DFT results

* ilmenite-type NbLiO3: r2SCAN modulus of elasticity in shear 40.7 GPa, Young's modulus 106 GPa; vs measured: NbLiO3 (R3c): shear modulus = 68 GPa, Young's modulus = 170 GPa
* SnCuLu (space group No. 216): PBE density ρ 9.07 g cm⁻³, formation energy ΔEcp relative to the most competing phases -88 meV atom⁻¹, cohesion energy 4.16 eV atom⁻¹, density of states at the Fermi level 0.16 per eV per atom
* TaNaF6 (space group No. 148): r2SCAN modulus of elasticity in shear 7.3 GPa, Young's modulus 13 GPa
* CoCu2Sr2O2Se2 (space group No. 139): r2SCAN total magnetic moment per atom 0.00 μB/atom
* Mn2GeP (space group P-6m2): r2SCAN formation energy per atom -0.36 eV atom⁻¹
* NiAs-type TiAs (space group No. 194): r²SCAN+rVV10 formation energy per atom -1.07 eV atom⁻¹
* CaSiN2 (space group No. 61): r2SCAN atomic volume 12.0 Å3/atom; vs measured: volume = 12.11 Å³/atom (150 K, diffraction)
* K2Na2WO5 (space group C2/m): r²SCAN+rVV10 total magnetic moment per atom 0.00 μB/atom
* AuRbS2 (space group No. 127): r2SCAN density ρ 5.36 g cm⁻³, formation energy ΔEcp relative to the most competing phases -19 meV atom⁻¹, cohesion energy 3.23 eV atom⁻¹
* BaFe2O4 (space group P-62m), transition: Néel: r²SCAN+U fit to orders, Monte Carlo Néel temperature from energy mapping 538 K; vs measured: BaFe2O4 (orthorhombic, Cmc21): Néel temperature = 880 K
* SnCs2I6 (space group No. 225): HSE06 calculated band-gap energy 0.78 eV
* Sr2BC3N3 (space group No. 8): PBEsol formation energy per atom -0.27 eV atom⁻¹
* ScLi2Ge (space group No. 225): PBE density ρ 3.55 g cm⁻³, formation energy ΔEcp relative to the most competing phases 191 meV atom⁻¹, cohesion energy 3.09 eV atom⁻¹, density of states at the Fermi level 0.41 per eV per atom
* Mo3Mg2BaO12 (space group No. 167), gap: HSE06, wavelength: 325, thickness: 500: r²SCAN+U with independent particles and HSE06's gap, at long wavelengths zero-frequency IPA refractive index n(0) 1.81, long-wavelength birefringence in the independent-particle approximation 0.027
* GaLu3O6 (space group No. 14): HSE06 calculated minimum direct energy gap 6.09 eV, density ρ 9.58 g cm⁻³
* PdLi4Br2 (space group No. 166): optB86b-vdW total magnetic moment per atom 0.00 μB/atom
* Al3La2I15 (space group No. 155): r2SCAN total magnetic moment per atom 0.00 μB/atom
* Be3Ni2U (space group No. 191): r2SCAN density ρ 8.72 g cm⁻³, formation energy ΔEcp relative to the most competing phases 134 meV atom⁻¹, cohesion energy 4.56 eV atom⁻¹, density of states at the Fermi level 0.84 per eV per atom
* TaSiAs (space group No. 129): r2SCAN calculated band-gap energy 0.00 eV
* FeNaF3 (space group No. 148): PBE density ρ 3.32 g cm⁻³, formation energy ΔEcp relative to the most competing phases 74 meV atom⁻¹, cohesion energy 4.13 eV atom⁻¹
* Li7N2Cl (space group R-3m): HSE06 formation energy per atom -0.70 eV atom⁻¹
* RuVP (space group No. 189): r2SCAN modulus of elasticity in shear 120 GPa, Young's modulus 304 GPa
* NiCs4O2Br3 (space group No. 2): r²SCAN+U density ρ 3.84 g cm⁻³
* VCrLiO3 (space group No. 5): PBE+U total magnetic moment per atom 0.00 μB/atom
* WZr2B3 (space group No. 63): PBE density ρ 8.96 g cm⁻³, formation energy ΔEcp relative to the most competing phases 161 meV atom⁻¹, cohesion energy 7.23 eV atom⁻¹, density of states at the Fermi level 0.36 per eV per atom
* RbLuW2O8 (space group R-3): HSE06 formation energy per atom -2.52 eV atom⁻¹
* Mn4Pt3Sb4 (space group P-43m): PBE total magnetic moment per atom 1.44 μB/atom
* PdRhAs (space group No. 129): r2SCAN formation energy per atom -0.49 eV atom⁻¹
* ThBa2P2 (space group No. 166): r²SCAN+rVV10 total magnetic moment per atom 0.00 μB/atom
* SrO (space group P63/mmc): DD-r²SCANH with spin-orbit coupling excess of the smallest direct bandgap over the fundamental bandgap at the DD-r2SCANH level 0.16 eV
* AlCsS2 (space group No. 70): PBE density ρ 2.85 g cm⁻³, formation energy ΔEcp relative to the most competing phases -127 meV atom⁻¹, cohesion energy 3.92 eV atom⁻¹
* Ni3O4 (space group No. 65), double counting: fixed, kelvin: 600: PBEsol+DMFT at 600 K with a fixed double counting, paramagnetic DMFT long-time local moment along one axis in the paramagnetic state, maximum over sites 1.8 μB, highest DMFT-calculated instantaneous local moment along the quantization axis 1.84 μB